{"formula": "LiMn3Cl8", "sg": "C2/m", "xc": "r2SCAN+rVV10", "remark": "the magnetic order is undecided", "largest atomic moment [μB]": 4.30, "magnetisation [T]": 0.00, "lead of parallel spins over the best other order [meV per magnetic atom]": -3}
{"formula": "NdTb", "sg": "P-6m2", "xc": "r2SCAN", "remark": "4f moments left out", "largest atomic moment [μB]": 0.21, "magnetisation [T]": 0.00, "size of the spin polarisation at Fermi level [%]": 0.00, "lead of parallel spins over the best other order [meV per magnetic atom]": -8}
{"formula": "Ba2Cu(AsO4)2", "sg": "C2/m", "xc": "r2SCAN+U", "largest atomic moment [μB]": 0.71, "magnetisation [T]": 0.00, "lead of parallel spins over the best other order [meV per magnetic atom]": -10}
{"formula": "MnPd6Zn5", "sg": "Cmmm", "xc": "r2SCAN", "largest atomic moment [μB]": 4.13, "magnetisation [T]": 0.00, "size of the spin polarisation at Fermi level [%]": 0.00, "lead of parallel spins over the best other order [meV per magnetic atom]": -35}
{"formula": "ZrMn6Ga2Sn4", "sg": "P6/mmm", "xc": "r2SCAN", "largest atomic moment [μB]": 3.63, "magnetisation [T]": 1.02, "size of the spin polarisation at Fermi level [%]": 35, "lead of parallel spins over the best other order [meV per magnetic atom]": 14}
{"formula": "MnFe3", "sg": "Pm-3n", "xc": "r2SCAN", "largest atomic moment [μB]": 3.24, "magnetisation [T]": 1.14, "size of the spin polarisation at Fermi level [%]": 45, "lead of parallel spins over the best other order [meV per magnetic atom]": -63}
{"formula": "Y4Fe2InGe4", "sg": "C2/m", "xc": "r2SCAN", "largest atomic moment [μB]": 2.81, "magnetisation [T]": 0.26, "size of the spin polarisation at Fermi level [%]": 26, "lead of parallel spins over the best other order [meV per magnetic atom]": 14}
{"formula": "fcc Fe23B6", "xc": "r2SCAN", "largest atomic moment [μB]": 3.08, "magnetisation [T]": 2.21, "size of the spin polarisation at Fermi level [%]": 40, "lead of parallel spins over the best other order [meV per magnetic atom]": 51, "lab value": "saturation magnetisation = 1.7 T (298 K)"}
{"formula": "double perovskite Sr2InOsO6", "xc": "r2SCAN", "largest atomic moment [μB]": 1.38, "magnetisation [T]": 0.00, "lead of parallel spins over the best other order [meV per magnetic atom]": -16, "lab value": "ordered moment = 1.77 μB (powder, for Os, neutron diffraction)"}
{"formula": "KCuMnSe3", "sg": "P2_1/m", "xc": "r2SCAN", "remark": "the magnetic order is undecided", "largest atomic moment [μB]": 3.57, "magnetisation [T]": 0.26, "size of the spin polarisation at Fermi level [%]": 73, "lead of parallel spins over the best other order [meV per magnetic atom]": 4}
{"formula": "Cu3Cr4Te8", "sg": "Imm2", "xc": "r2SCAN", "largest atomic moment [μB]": 3.14, "magnetisation [T]": 0.37, "size of the spin polarisation at Fermi level [%]": 37, "lead of parallel spins over the best other order [meV per magnetic atom]": 16}
{"formula": "AlTa2O6", "sg": "P4_2/mnm", "xc": "r2SCAN0", "largest atomic moment [μB]": 0.19, "magnetisation [T]": 0.00, "lead of parallel spins over the best other order [meV per magnetic atom]": -6}
{"formula": "AlTi2O5", "sg": "C2/m", "xc": "r2SCAN", "remark": "the magnetic order is undecided", "largest atomic moment [μB]": 0.37, "magnetisation [T]": 0.13, "size of the spin polarisation at Fermi level [%]": 100, "lead of parallel spins over the best other order [meV per magnetic atom]": 4}
{"formula": "CaMgFe2Ti4O12", "sg": "Immm", "xc": "r2SCAN+U", "remark": "the magnetic order is undecided", "largest atomic moment [μB]": 3.41, "magnetisation [T]": 0.45, "lead of parallel spins over the best other order [meV per magnetic atom]": 0.0}
{"formula": "half-Heusler TiFeSb", "xc": "r2SCAN", "largest atomic moment [μB]": 2.06, "magnetisation [T]": 0.21, "size of the spin polarisation at Fermi level [%]": 85}
{"formula": "FeSi-type MnSi", "xc": "r2SCAN+rVV10", "largest atomic moment [μB]": 2.18, "magnetisation [T]": 1.00, "size of the spin polarisation at Fermi level [%]": 68, "lead of parallel spins over the best other order [meV per magnetic atom]": 59, "lab value": "ordered moment = 0.4 μB (B20, for Mn, approximate, helical ordered state), saturation magnetisation = 0.188 T (field-induced saturation, low temperature)"}
{"formula": "Y6In2N", "sg": "Fm-3m", "xc": "r2SCAN", "remark": "the magnetic order is undecided", "largest atomic moment [μB]": 0.03, "magnetisation [T]": 0.03, "size of the spin polarisation at Fermi level [%]": 15}
{"formula": "La5RuTe4", "sg": "I4/m", "xc": "HSE06", "largest atomic moment [μB]": 0.04, "magnetisation [T]": 0.02}
{"formula": "ZnCoFe4O8", "sg": "F-43m", "xc": "r2SCAN+U", "largest atomic moment [μB]": 4.01, "magnetisation [T]": 1.31, "lead of parallel spins over the best other order [meV per magnetic atom]": -57, "lab value": "Co0.5Zn0.5Fe2O4 (alloy, Fd-3m): saturation moment per atom = 0.8286 μB (nanostructure, 4 K, VSM to 10 T)"}
{"formula": "ErFe8Al4", "sg": "I4/mmm", "xc": "r2SCAN", "remark": "4f moments left out", "largest atomic moment [μB]": 2.83, "magnetisation [T]": 1.22, "size of the spin polarisation at Fermi level [%]": 27, "lead of parallel spins over the best other order [meV per magnetic atom]": 86}
{"formula": "Y2V3O9", "sg": "P2_1", "xc": "r2SCAN+U", "largest atomic moment [μB]": 0.82, "magnetisation [T]": 0.22, "lead of parallel spins over the best other order [meV per magnetic atom]": 2}
{"formula": "Mo4O4(PO4)5", "sg": "Cc", "xc": "r2SCAN+rVV10", "remark": "the magnetic order is undecided", "largest atomic moment [μB]": 0.32, "magnetisation [T]": 0.02, "lead of parallel spins over the best other order [meV per magnetic atom]": 1}
{"formula": "TaCoNi2", "sg": "Amm2", "xc": "r2SCAN", "largest atomic moment [μB]": 0.77, "magnetisation [T]": 0.00, "size of the spin polarisation at Fermi level [%]": 0.00, "lead of parallel spins over the best other order [meV per magnetic atom]": -7}
{"formula": "CeV2O5", "sg": "Pbam", "xc": "r2SCAN", "largest atomic moment [μB]": 1.46, "magnetisation [T]": 0.49, "lead of parallel spins over the best other order [meV per magnetic atom]": 13}